Crystal & Space group & Case & Functional & Remark & Result & measured \\
\hline
SnSiO4 & Cc & - & DFT (LDA) & doubtful: it relaxed to a cell whose proportions differ from the given one's by over 8% & m$_{e}$* 0.46 m_e & - \\
LaScAl2O6 & Imm2 & -0.8% biaxial strain in the (001) plane & vdW-DF & - & direction-averaged hole mass m$_{h}$ (harmonic mean) 1.108 m_e & - \\
GaAlNSb & No. 31 & - & HSE06+D3(BJ) & - & computed bandgap energy 0.00 eV & - \\
C48H20Cl4 & P-1 & at 4 GPa & rVV10 & doubtful: the cell isn't fully relaxed & average volume per atom 8.8 Å^3/atom & C48H20Cl4 (P-1) at ambient pressure: volume = 10.75 Å³/atom (200 K, diffraction) \\